Task: estimate the AM05 result for ordered W$_{0.5}$Mo$_{0.5}$ in P4/nmm, tetragonal.
Answer: volume 15.5 Å³ per atom

Q: What does GFN1-xTB (tight binding) give for alpha-titanium in P6$_3$/mmc, hexagonal (-1.5% biaxial strain in the (0001) plane)?
A: The volume is 18.0 Å³ per atom.
When unstrained Ti (P63/mmc) is measured, the volume is 17.64 Å³/atom (diffraction).

Q: What does PET-OMAD-S (machine-learned potential) give for ordered Zr$_{0.5}$Hf$_{0.5}$C in P$\bar{6}$m2, hexagonal?
A: The volume is 14.9 Å³ per atom.

Task: estimate the GFN1-xTB (tight binding) result for cubic boron phosphide (-1% uniaxial strain along [111]).
Answer: volume 11.9 Å³ per atom
When unstrained BP (F-43m) is measured, the volume is 11.68 Å³/atom (diffraction).

Task: estimate the BLYP+SOC result for TaWC in P3m1, trigonal.
Answer: volume 13.8 Å³ per atom

Task: estimate the MACE-MPA-0 (machine-learned potential) result for zinc-blende CdS in F-43m (-1% biaxial strain in the (111) plane).
Answer: volume 26.0 Å³ per atom
When unstrained CdS (F-43m) is measured, the volume is 24.81 Å³/atom (diffraction).

Q: What does DFT (PBEsol) give for AgPt in P-3m1?
A: The volume is 15.6 Å³ per atom.

Task: estimate the PET-OMat-S (machine-learned potential) result for platinum(II) sulfide (PtS) in P4$_2$/mmc, tetragonal.
Answer: volume 19.0 Å³ per atom
Measurements on it find a volume of 18.36 Å³/atom (diffraction).

Task: estimate the PET-OMat-S (machine-learned potential) result for ordered Mg$_{0.5}$Zn$_{0.5}$O in R3m, rhombohedral (+0.75% uniaxial strain along [11-20]).
Answer: volume 12.3 Å³ per atom

Q: What does GFN1-xTB (tight binding) give for c-boron nitride (-4.5% biaxial strain in the (001) plane)?
A: The volume is 5.5 Å³ per atom.
Experimentally, unstrained BN (F-43m) has a volume of 5.91 Å³/atom (diffraction).

Q: What does PET-OMat-S (machine-learned potential) give for LiBePS$_4$ in I$\bar{4}$, tetragonal?
A: The volume is 19.5 Å³ per atom.

Task: estimate the r2SCAN meta-GGA result for titanium aluminide (TiAl) in P$\bar{3}$m1, trigonal (2 + 2 superlattice).
Answer: volume 16.7 Å³ per atom

Task: estimate the PBE+D3(BJ) result for beta-Sn in I41/amd (-1% biaxial strain in the (001) plane).
Answer: volume 26.7 Å³ per atom
When unstrained Sn (I41/amd) is measured, the volume is 27.05 Å³/atom (diffraction).

Q: What does AM05 give for Pd$_3$Cu$_3$Sn$_2$ in P$\bar{6}$m2, hexagonal?
A: The volume is 14.8 Å³ per atom.

Task: estimate the PBE+D4 result for ordered AlP$_{0.5}$As$_{0.5}$ in P3m1, trigonal.
Answer: volume 21.5 Å³ per atom

Task: estimate the PET-OMAD-S (machine-learned potential) result for aluminum hydride (AlH$_3$) in R$\bar{3}$c, rhombohedral (at 6 GPa).
Answer: volume 7.1 Å³ per atom
Experimentally, AlH3 (Pnnm) at ambient pressure has a volume of 9.52 Å³/atom (293 K, diffraction).